GaAl2N3 (Immm), +2% biaxial strain in the (001) plane / GW (G0W0 from PBE) / calculated minimum direct band gap: 3.862 eV; vs observed: GaAl2N3 (alloy, P63mc): band gap = 4.87 eV (film, optical transmittance and reflectance)
CdO (cadmium oxide) (P6<sub>3</sub>/mmc, #194) / HSE06 hybrid DFT / calculated minimum direct band gap: 0.955 eV; vs observed: CdO (Fm-3m): smallest direct gap = 2.22 eV (polycrystal, optical, degenerate n-type, annealed at 800 C, Burstein shifted, photocurrent spectroscopy)
TiSi<sub>2</sub>O<sub>6</sub> (C222, #21), fixed Si<sub>2</sub>GeO<sub>6</sub> cell / DFT (PBEsol) / calculated minimum direct band gap: 4.527 eV
NaBiS2 (P4/mmm) / DFT-LDA / calculated minimum direct band gap: 0.366 eV; vs observed: NaBiS2 (alloy, Fm-3m): band gap = 1.4 eV (nanostructure, optical absorption)
rock-salt yttrium nitride (Fm-3m, #225) / SCAN / calculated minimum direct band gap: 1.002 eV; vs observed: smallest direct gap = 1.45 eV (powder, optical absorption edge)
Mg<sub>2</sub>Cd<sub>4</sub>ZnS<sub>7</sub> (R-3m, #166), +2% (0001) biaxial strain / HSE06 hybrid DFT / calculated minimum direct band gap: 1.581 eV
Ba<sub>2</sub>AgSb (Fm-3m, #225) / HSE06@PBE / calculated minimum direct band gap: 0.941 eV
K2NiF4-type strontium orthotitanate, under uniaxial strain of +2% in the [100] direction / r2SCAN meta-GGA / calculated minimum direct band gap: 2.583 eV
K<sub>3</sub>TeF (Pm-3m, #221), +1.2% (001) biaxial strain / HSE06@PBE / calculated minimum direct band gap: 3.254 eV
willemite-II silicon nitride, under 15 GPa pressure / HSE06@PBE / calculated minimum direct band gap: 5.933 eV; vs observed: Si3N4 (c (cubic), Fd-3m) at ambient pressure: band gap = 4.8 eV
PbSiC<sub>2</sub> (P6<sub>3</sub>mc, #186) / GW (G0W0 from PBE) / calculated minimum direct band gap: 1.278 eV
ScInN<sub>2</sub> (R-3m, #166), +0.8% (0001) biaxial strain / DFT (PBEsol) / calculated minimum direct band gap: 2.428 eV
MgO (magnesium oxide) (P4<sub>2</sub>/mnm, #136) / HSE06 hybrid DFT / calculated minimum direct band gap: 5.270 eV; vs observed: MgO (rock salt, Fm-3m): band gap = 7.7 eV
SrPSe3 (P21/c) / HSE06@PBE / calculated minimum direct band gap: 3.059 eV
KHF<sub>2</sub> (potassium bifluoride) (I4/mcm, #140), +2.4% (110) biaxial strain / GW (G0W0 from PBE) / calculated minimum direct band gap: 11.33 eV
WMo3S3Te5 (Cm), +3.6% shear strain between [010] and [001] / optB88-vdW / calculated minimum direct band gap: 0.708 eV